First-principles data

Compound, Space group, experiment, Method, Volume [Å³/atom]
Rb₂AgVSe₄, I-42m, Rb2AgVSe4 (Fddd): volume 30.71 Å³/atom (diffraction), r2SCAN+rVV10, 27.7
KLaTiO4, P4/nmm, "volume 14.20 Å³/atom (298 K, diffraction)", r2SCAN, 14.2